First-principles data

Compound	Space group	System	measured	Theory	Remark	Result
BiSbSe3	Cm	-	-	r²SCAN+D3(BJ)	doubtful: it includes the strain energy of another functional's geometry	formation energy from the elements -0.3 eV/atom
paraelectric LiNbO$_3$	-	-	LiNbO3 (rhombohedral, R3c): formation enthalpy -1342 kJ/mol (powder, 298 K, oxide melt solution calorimetry with thermochemical cycle)	RPBE	doubtful: it includes the strain energy of another functional's geometry	formation energy from the elements -2.4 eV/atom
Si5C3Ge2	I-4m2	+1.5% biaxial strain in the (001) plane	-	SevenNet-0 (machine-learned potential)	doubtful: it relaxed to a cell whose proportions differ from the given one's by over 8%	V/N 14 Å^3/atom
NbWS3Te	P3m1	-3% biaxial strain in the (0001) plane	-	PBE+D3(BJ)	-	ε$_{zz}$ (z normal to the (0001) plane) 1.812 %
manganese nickel tin germanide Mn$_5$NiSnGe	Amm2	-	-	GGA-PBE	-	formation energy from the elements 0.0 eV/atom
gallium aluminum phosphide GaAl$_2$P$_3$	P3m1	-	-	PET-OMat-S (machine-learned potential)	-	second-order elastic constant C$_{44}$ 42.74 GPa
PdNi7Ge4Si4	Pm	-0.8% uniaxial strain along [001]	-	r²SCAN	-	longest Si bond length in the first coordination shell 2.843 angstrom; average strain perpendicular to the loading direction 0.271 %
Fe$_5$B$_2$Si	I4/mcm	-	-	GGA-PBEsol	-	average DOS within approximately ±0.4 eV of the Fermi level 0.913 states/eV per atom; spin polarization near the Fermi level -40.19 %; maximum atom-resolved spin moment 1.858 Bohr magnetons
ordered Mg$_{0.25}$Zn$_{0.75}$Se	Pmm2	-	-	MACE-MPA-0 (machine-learned potential)	-	formation energy from the elements -0.8 eV/atom
hafnium molybdenum nitride HfMoN$_2$	P4/mmm	-	-	GGA-PBEsol	-	average DOS within approximately ±0.2 eV of the Fermi level 0.620 states/eV per atom; mean carrier speed at the Fermi energy 5.292 10⁵ m/s
sodium lithium niobium oxide NaLiNb$_2$O$_4$	P$\bar{3}$m1	-	-	HSE	-	calculated direct gap E$_g$,dir 2.392 eV
AlNO4	P3121	-	-	GGA-PBE	doubtful	hole effective mass m$_h$* harmonically averaged over directions 6.748 m₀
TaMoS4	P-6m2	-1% biaxial strain in the (0001) plane	-	PBE+D3(BJ)	-	V/N 18 Å^3/atom
yttrium scandium indium nitride YScInN$_3$	I4mm	biaxial ε$_∥$ = +2%, (100) plane	-	PET-OMAD-S (machine-learned potential)	-	V/N 13 Å^3/atom
ordered In$_{0.5}$Ga$_{0.5}$N	P3m1	P = 2 GPa	In0.5Ga0.5N (alloy, wurtzite, P63mc): band gap 1.75 eV (film, 295 K, optical absorption)	r²SCAN	-	calculated E$_{gap}$ 0.7 eV
Sc2O3	P-3m1	-	Sc2O3 (bixbyite, Ia-3): static permittivity 14	GGA-PBEsol	-	total (electronic + ionic) dielectric constant 26
MgMo$_4$Al intermetallic	C2/m	-	-	GGA-PBEsol	-	V/N 16 Å^3/atom
sodium beryllium germanide NaBe$_2$Ge$_2$	P4/nmm	-	-	PET-OMAD-S (machine-learned potential)	-	V/N 15 Å^3/atom
TaV$_2$CN$_2$	Amm2	(001) in-plane biaxial strain of -2.4%, no out-of-plane cell relaxation	-	LDA	-	calculated E$_{gap}$ 0.0 eV
zirconium oxide Zr$_3$O	R32	-	Zr3O (R-3c): volume 17.83 Å³/atom (diffraction)	SevenNet-0 (machine-learned potential)	-	V/N 18 Å^3/atom
GaAl$_2$PAs$_2$	Cm	biaxial ε$_∥$ = -1.5%, (001) plane	-	SevenNet-0+D3(BJ) (machine-learned potential)	-	V/N 22 Å^3/atom
scandium indium nitride Sc$_2$InN$_3$	P$\bar{3}$m1	-	-	MS2	-	V/N 12 Å^3/atom
gallium aluminum phosphide Ga$_2$AlP$_3$	P3m1	-	-	PBE0@PBE	-	calculated E$_{gap}$ 2.9 eV
calcium magnesium antimonide CaMg$_2$Sb$_2$	P$\bar{3}$m1	-	-	GGA-PBEsol	-	conduction-band effective mass 0.29 m₀
Th$_3$Tl$_5$ intermetallic	Cmcm	-	-	r²SCAN	-	average DOS within approximately ±0.4 eV of the Fermi level 0.553 states/eV per atom
ordered Sn$_{0.125}$Si$_{0.875}$C	P3m1	-	-	MACE-MPA-0 (machine-learned potential)	without LO-TO splitting	maximum zone-center phonon frequency (no LO-TO splitting) 853 1/cm
TiWZn6	P4/mmm	-	-	LDA	-	lattice parameter along the a axis 3.762 angstrom; c 7.598 angstrom; density 9.635 g/cm3; average nearest-neighbor distance 2.660 angstrom
niobium molybdenum nitride NbMoN$_2$	P$\bar{6}$m2	-	-	optB88-vdW	-	V/N 11 Å^3/atom
HfNbO4	No. 31	with the lattice vectors of HfTiO4	-	GGA-PBE	-	average nearest-neighbor distance 2.014 angstrom; avg. NN distance at the Nb site (6 neighbors) 2.038 angstrom
Cu$_3$VSe$_2$S$_2$	Cmm2	biaxial ε$_∥$ = -2.4%, (010) plane	-	GGA-PBE	-	conduction-band effective mass 1.47 m₀
rutile VO$_2$	P4$_2$/mnm	-	-	PW91	-	magnetic moment per atom 0.3 Bohr magnetons per atom
barium zirconium titanium oxide Ba$_2$ZrTiO$_6$	Fm$\bar{3}$m	starting from the Fm-3m structure	-	WC	-	formation energy from the elements -3.4 eV/atom